Computed values

| compound | space group | case | method | remark | result | experiment |
|---|---|---|---|---|---|---|
| Ag₂AlPd₄ | P1 | - | WC | doubtful: it includes the strain energy of another functional's geometry | E_mix (ref. Ag₆Al and Pd₆Al, both R3̄) -35.93 meV atom⁻¹ | - |
| Ga₃InSSe₃ | - | Si dopant on a Ga site (next to 1 In, 1 S and 2 Se) in a sheet, substitution level 1/12 | PBEsol | doubtful | WF 3.98 eV | - |
| CuMnSrTe₃ | P2₁/m | (010) surface plane, 4.1-Å-thick slab | PBEsol+SOC | - | maximum site-projected spin moment 3.876 μ_B; maximum absolute local orbital moment 0.052 μ_B | - |
| RbTe | P6̄2m | - | HSE06 | - | volumetric mass density 3.647 g/cm3; mean nearest-neighbour distance 3.258 Å; a-axis lattice constant 10.05 Å; c 6.657 Å; mean nearest-neighbour (NN) separation for tellurium 2.790 Å | - |
| Ag₄Cu₄Pt₅Ru | P1 | - | PBEsol | - | near-Fermi-level density of states (DOS, window half-width ≈ 0.4 eV) 0.639 states/eV per atom; E_mix (ref. Pt₃Ag₂Cu₂ and Ru₃Ag₂Cu₂, both C2/m) 7.218 meV atom⁻¹ | - |
| BaBr₂H₄O₂ | C2/c | (001) surface plane, 11.4-Å-thick slab | HSE06 | - | electron affinity χ 1.63 eV | - |
| AuBiCa | Cmc2₁ | Pb dopant on an Au site, substitution level 1/8 | r2SCAN | - | substitution energy E_sub 2.02 eV | - |
| TiTaNbIr | F-43m | - | r2SCAN+SOC | - | near-Fermi-level density of states (DOS, window half-width ≈ 0.2 eV) 0.717 states/eV per atom; mean Fermi speed 3.809 10⁵ m/s | - |
| CLa₃Sb | Pm3̄m | - | MACE-MPA-0 (machine-learned potential) | - | compression modulus 57 GPa | - |
| zinc-blende BeSe | F-43m | Rh substituting for Be, 1 in 27 | r2SCAN | - | a-axis lattice constant 5.187 Å; mean dopant-site bond length (CN = 4) 2.434 Å; change in average atomic volume 1.432 % | - |
| O₆Ru₂Sr | P3̄1m | P dopant on an O site, substitution level 1/18 | PBEsol | - | substitution energy E_sub 2.17 eV | - |
| Al₃CuRu₂ | Cmmm | (010) surface plane, 18.7-Å-thick slab | PBEsol | - | WF 4.82 eV | - |
| GaIn₃SSe₃ | - | Sn dopant on a Ga site in a sheet, substitution level 1/4 | PBEsol | doubtful | substitution energy E_sub 1.15 eV | - |
| Sr3IrO6 | P21/c | - | r2SCAN+D3(BJ)-ATM | not the ground state | maximum site-projected spin moment 1.393 μ_B | - |
| NaO | P4₂/mnm | - | r2SCAN | doubtful: it relaxed to a cell whose proportions differ from the given one's by over 8% | mean atomic volume 14.2 A^3/atom | NaO (P-62m): volume = 12.40 Å³/atom (diffraction) |
| GaRhY | Pnma | neutral Ga antisite on the Rh site, 24-atom supercell | SG4 | - | near-Fermi-level density of states (DOS, window half-width ≈ 0.4 eV) 0.554 states/eV per atom | - |
| YAgSnTe3 | P21/m | (001) surface, 9.4 Å film | vdW-DF2 | doubtful: it includes the strain energy of another functional's geometry | specific surface energy 0.20 J/m2 | - |
| ordered PdTe₀.₅Se₁.₅ | Pc | - | r2SCAN | - | near-Fermi-level density of states (DOS, window half-width ≈ 0.4 eV) 0.559 states/eV per atom | - |
| SrLaCoH6 | F-43m | - | PBEsol | - | a-axis lattice constant 7.271 Å | - |
| FeCo4Ni7 | P-1 | - | r2SCAN | - | formation energy from the elements -0.04 eV per atom | - |
| AgAu₅ | P6̄2m | - | TM | - | calculated band gap 0.00 eV | - |
| clinopyroxene Ge₂NaO₆Sc | - | (001) surface plane, 10.7-Å-thick slab | r2SCAN | - | specific surface energy 1.29 J/m2 | - |
| Cs2S | Pnma | (010) surface, 13.2 Å film | r2SCAN | - | calculated smallest valence-to-conduction band gap at the same k-point 2.065 eV | - |
| InMgSc₆ | P4/mmm | Ta dopant on a Sc site (next to 2 In, 2 Mg and 8 Sc), substitution level 1/24 | HSE06 | - | near-Fermi-level density of states (DOS, window half-width ≈ 0.4 eV) 0.983 states/eV per atom | - |